With GW (G0W0@HSE06), we obtain for ordered NaAl$_{0.25}$Ga$_{0.75}$O$_{2}$ in P1, #1 a computed bandgap of 6.24 eV.
Calculations on GaInS$_{3}$ in Cmc2$_{1}$, #36 (+2.4% biaxial strain in the (010) plane, other dimensions held) with r2SCAN+rVV10 yield a computed direct band gap of 2.019 eV. Experiment gives unstrained GaInS3 (P61) a band gap of 2.73 eV (imaging spectroscopic ellipsometry).